First-principles data

CeCu₂Ge₂(1 0 0) slab (space group No. 139), 8.2 Å film by PBEsol -> density of states within about 0.2 eV of the Fermi level 1.833 states/eV per atom, spin polarisation near the Fermi level 66.04 %, largest spin moment on one atom 0.815 μB
CuPt-ordered Ga2AsSb (space group R3m), (11-20) surface, 8.3 Å film by PBEsol -> mean distance to the nearest neighbour 2.493 Å, distance between the film's outermost nuclei 7.196 Å, shortest distance between two atoms 2.436 Å
α-cristobalite GeO₂(0 0 1) slab, 5.5 Å film by PBEsol (remark: doubtful: it includes the strain energy of another functional's geometry) -> surface energy 1.55 J/m2
Ga₂AlN₃(112̄0) slab (space group No. 156), 7.9 Å film by PBE0@PBE -> calculated smallest direct gap 3.780 eV; vs lab value: Ga2AlN3 (alloy, P63mc): band gap 4.09 eV (film, photoluminescence peak)
Li₆O₂ClBr (space group No. 123), neutral missing Li atom (10-fold site), 30-atom cell by PBE -> mean outward shift of the defect site's first shell of neighbours 0.119 Å, largest shift of a host atom 0.134 Å
AuCu₂Sn (space group No. 40) by PBE -> lattice constant a 4.443 Å, lattice constant b 10.51 Å, lattice constant c 5.703 Å, density 11.04 g/cm³, mean distance to the nearest neighbour 2.658 Å, shortest distance between two atoms 2.601 Å
tetragonal scheelite BiVO₄(0 0 1) slab, 5.8 Å film by PBEsol -> surface energy 0.35 J/m2
TiPd₂Zn (space group No. 123) by PET-OMAD-S (machine-learned potential) -> formation energy -0.58 eV/atom
TiSn₃S₄Te₄ (space group No. 160), neutral missing S atom (next to 3 Sn), 24-atom cell by PBEsol -> mean outward shift of the defect site's first shell of neighbours -0.065 Å, largest shift of a host atom 0.572 Å
FeCoPt₂(1 1 0) slab (space group No. 47), 8.8 Å film by PBE -> mean distance to the nearest neighbour 2.596 Å, distance between the film's outermost nuclei 6.643 Å, shortest distance between two atoms 2.547 Å
trirutile MgTa₂O₆ by CHGNet 0.3.0 (machine-learned potential) -> volume 11.7 Å³/atom; vs lab value: volume 11.38 Å³/atom (diffraction)
Ga₂SbP (space group No. 115), Te-for-P substitution, 1 in 8 by PBE (remark: doubtful: it includes the strain energy of another functional's geometry) -> substitution energy 0.37 eV
Ga2BAs3 (space group P3m1), (11-20) surface, 5.8 Å film by r2SCAN -> ionization energy 5.24 eV
Sc3AlN4 (space group Pm-3m), neutral Sc vacancy, 32-atom cell by PBEsol (remark: doubtful: the moment doesn't fit the electron count, so bands are partly filled on this k-mesh) -> net spin moment of the cell 0.890 μB, largest spin moment on one atom 0.099 μB
Sc3InN4 (space group R-3m) by optB88-vdW (remark: doubtful: it includes the strain energy of another functional's geometry) -> formation energy -1.59 eV/atom
CdCl₂ (space group No. 166), 2D sheet, 4 layers by HSE06@PBE -> electron affinity 4.05 eV